Simulation summary

| formula | space group | case | measured | functional | remark | result |
|---|---|---|---|---|---|---|
| W3Ta | Cmmm | - | - | PET-OMat-S (machine-learned potential) | without LO-TO splitting | highest-frequency Γ mode without LO–TO splitting 206 cm⁻¹ |
| Ni2LaSi2(100) surface | I4/mmm | d_slab = 8.2 Å | - | PBEsol | - | electron work function 3.80 eV |
| Sn2SeS3 | - | free-standing 2D crystal | - | PBE | - | ionisation energy 6.52 eV |
| cubic diamond (carbon) | - | boron substitutional (BC), 1 in every 32 substituted | undoped C (diamond, Fd-3m): band gap = 5.4 eV (0 K) | PBE | - | calculated maximum bandgap in the neighbourhood of the Fermi energy 3.947 eV; calculated E_LUMO − E_HOMO 0.000 eV |
| ZrHfBa2O6 | P4/mmm | - | - | SevenNet-l3i5+D3(BJ) (machine-learned potential) | - | volume 14.9 Å3/atom |
| Ti4CN3 | Pm-3m | - | - | rSCAN | - | mean density of states in a window of roughly ±0.4 eV centred on EF 0.341 states/eV per atom |
| zircon-type yttrium orthovanadate(100) surface | - | d_slab = 7.1 Å | - | PBEsol | - | ionisation energy 7.36 eV |
| AlB4N5 | R3m | - | - | PBE | - | length of lattice vector a 2.681 Å; c lattice constant 33.03 Å |
| ZrHf | C2/m | - | - | PW91 | doubtful: it includes the strain energy of another functional's geometry | ΔE_mix vs. P63/mmc Hf and P63/mmc Zr 1.727 meV atom⁻¹ |
| Y2ClF | R3m | (11-20) surface, 5.5 Å film | - | PBE | - | surface energy 0.61 J m-2 |
| Ga2In4P3As3 | P1 | neutral vacancy on the indium sublattice (VIn) (site 4 of 4), relative to the pure elements, supercell of 24 atoms | - | LDA | doubtful: it includes the strain energy of another functional's geometry | E_f 4.03 eV |
| BiCl3 (bismuth trichloride) | - | free-standing 2D crystal | - | r²SCAN | - | ionisation energy 8.03 eV |
| Si3Ge2Sn | Imm2 | (010) surface, 6.0 Å film, hydrogen-capped | - | PBE | - | E_vac − E_CBM 3.24 eV |
| rutile titania(001) surface | P4_2/mnm | d_slab = 4.4 Å | ionisation energy = 7.36 eV (single crystal, (001) face, photoelectron spectroscopy) | PBE+U | - | ionisation energy 5.27 eV |
| AlN (aluminum nitride) | - | (001)-oriented film, around 10 Å in thickness | - | LDA | - | ionisation energy 4.95 eV |
| Ta2O5 (tantalum(V) oxide) | Cmmm | (110) facet, d_slab = 11.1 Å | - | PBE | - | average nearest-neighbor distance 1.914 Å; separation of the film's two opposite outermost atomic planes 9.581 Å; minimum distance between any two atoms 1.839 Å |